First-principles data

Q: What does r2SCAN meta-GGA give for LaOs4B4 (P42/n)?
A: The elastic constant (C11) is 381 GPa, the elastic constant (C12) is 204 GPa, the elastic constant (C13) is 188 GPa, the elastic constant (C33) is 488 GPa, the elastic constant (C44) is 129 GPa and the elastic constant (C66) is 133 GPa.

Q: What does r2SCAN+rVV10 give for LaSnSe (I4/mmm)?
A: The field gradient Vzz (La) is 2.05 ×10²¹ V/m², the field gradient's asymmetry (La) is 0.00, the quadrupole coupling size (La) is 10.2 MHz, the highest NQR line (La) is 2.19 MHz, the field gradient Vzz (Sn) is -21.8 ×10²¹ V/m² and the field gradient's asymmetry (Sn) is 0.36.

Q: What does r2SCAN+rVV10 give for ordered KCaSb₀.₅P₀.₅ (P4mm)?
A: The calculated least direct gap is 2.06 eV and the calculated band gap with spin-orbit coupling is 1.84 eV.

Q: What does r2SCAN meta-GGA give for Y₃Mg₃Zn₂Al (P6̄2m)?
A: The bulk modulus is 58 GPa.

Task: estimate the r2SCAN meta-GGA result for AuSbSe (Pm).
Answer: interband ε2 (0.5 eV) 44, interband ε2 (0.75 eV) 40, interband ε2 (1 eV) 34, interband ε2 (1.25 eV) 31, interband ε2 (1.5 eV) 25 and interband ε2 (2 eV) 19

Task: estimate the r2SCAN meta-GGA result for CaPtZn₂Si (Imm2).
Answer: formation energy -0.59 eV per atom

Q: What does r2SCAN meta-GGA give for Ca₂Pt₄GaSn₃ (P4̄m2)?
A: The colour CIELAB (L*) is 83, the colour CIELAB (a*) is -3, the colour CIELAB (b*) is 15 and the colour CIELAB (C*) is 15.

Task: estimate the r2SCAN+U result for BaGdNiFeO₅ (P4mm).
Answer: quadrupole coupling size (Gd) 67.2 MHz, highest NQR line (Gd) 33.6 MHz, field gradient Vzz (Ni) 11.0 ×10²¹ V/m², field gradient's asymmetry (Ni) 0.03, quadrupole coupling size (Ni) 43.2 MHz and highest NQR line (Ni) 21.6 MHz

Q: What does r2SCAN meta-GGA give for NbMn₂P₁₂ (C2/c)?
A: The gap slope with pressure is -16.7 meV/GPa, the calculated gap slope with log volume is 2.33 eV, the calculated least direct gap slope with log volume is 1.66 eV, the log moment slope with log volume is 4.64 and the hydrostatic bulk modulus is 139 GPa.

Q: What does r2SCAN meta-GGA give for Fr₃ThF₇ (Cm)?
A: The nearest neighbours (Th–F) is 2.28 Å and the nearest neighbours (Fr–F) is 3.00 Å.

Task: estimate the r2SCAN meta-GGA result for RbCo₂Se₃ (Cmcm).
Answer: plasma frequency 0.66 eV, rms Fermi velocity 1.77 ×10⁵ m/s, resistivity times mean free path 211 ×10⁻¹⁶ Ω m², lowest plasma frequency 0.25 eV, highest plasma frequency 1.08 eV and resistivity times mean free path along best axis 82.8 ×10⁻¹⁶ Ω m²

Task: estimate the r2SCAN meta-GGA result for Pd₄Ag₃Bi (I4/mmm).
Answer: states at Fermi level with spin-orbit coupling 0.33 per eV per atom

Q: What does r2SCAN meta-GGA give for BaMgH₄ (Cmcm)?
A: The bulk over shear modulus is 1.20, the longitudinal sound speed is 4.81 km/s, the transverse sound speed is 3.02 km/s, the mean sound speed is 3.33 km/s, the Debye temperature is 416 K and the minimum lattice thermal conductivity is 1.1 W/(m K).

Task: estimate the r2SCAN meta-GGA result for Zr₂RuPd (P4/mmm).
Answer: states at the Fermi level per eV per atom of its element (Zr 4d) 0.95, states at the Fermi level per eV per atom of its element (Ru 4d) 0.47 and states at the Fermi level per eV per atom of its element (Pd 4d) 0.34

Q: What does r2SCAN+rVV10 give for qtz-C₈H₄F₆N₄Zn?
A: The electron density of states mass is 7.8 m_e, the effective density of conduction states at 300 K is 5.5e+20 per cm³, the distance to the next conduction band is 0.00 eV, the hole mass is 18 m_e, the hole density of states mass is 15 m_e and the effective density of valence states at 300 K is 1.5e+21 per cm³.

Task: estimate the r2SCAN with spin–orbit coupling result for Tl₆SnCl₈ (R3̄).
Answer: valence spin splitting 0.00 meV, valence spin splitting coefficient α 0.00 eV Å, conduction spin splitting 0.00 meV and conduction spin splitting coefficient α 0.00 eV Å

Q: What does r2SCAN meta-GGA give for Sr₆Ag₂In (Immm)?
A: The formation energy is -0.26 eV per atom.

Q: What does r2SCAN meta-GGA give for Sr4Pt3Au (Pmm2)?
A: The states at the Fermi level per eV per atom of its element (Sr 4d) is 0.24, the states at the Fermi level per eV per atom of its element (Pt 5d) is 0.093 and the states at the Fermi level per eV per atom of its element (Au 5d) is 0.023.

Task: estimate the r2SCAN with spin–orbit coupling result for NiRh₇ (Fm3̄m).
Answer: orbital moments (spins along a, Ni) 0.059 μB

Q: What does r2SCAN meta-GGA give for TiV₇ (R3̄m)?
A: The elastic constant (C11) is 161 GPa, the elastic constant (C12) is 105 GPa, the elastic constant (C13) is 99.3 GPa, the elastic constant (C33) is 186 GPa, the elastic constant (C44) is 50.5 GPa and the elastic constant (C14) is 4.2 GPa.

Q: What does r2SCAN+U give for spinel CoCr2O4 (Fd-3m)?
A: The gap slope with pressure is -0.5 meV/GPa, the calculated gap slope with log volume is 0.10 eV, the calculated least direct gap slope with log volume is -0.57 eV, the log moment slope with log volume is 0.25 and the hydrostatic bulk modulus is 199 GPa.
Experimentally, it has a bulk modulus of 209 GPa (powder, synchrotron XRD in diamond anvil cell).

Q: What does r2SCAN meta-GGA give for Mn3Bi2Se2 (C2/m)?
A: The states at the Fermi level is 0.30 per eV per atom.

Task: estimate the r2SCAN meta-GGA result for Zr2Pt9Ga (P4/mmm).
Answer: shear modulus 91.5 GPa, Young's modulus 243 GPa, Poisson ratio 0.33, density 17.5 g/cm³, hydrostatic bulk modulus 238 GPa and universal anisotropy index 0.38

Task: estimate the r2SCAN meta-GGA result for La₂MgCu₃Ge₄ (P4̄m2).
Answer: reflectance (450 nm) 51 %, reflectance (550 nm) 51 %, reflectance (633 nm) 52 % and reflectance (650 nm) 53 %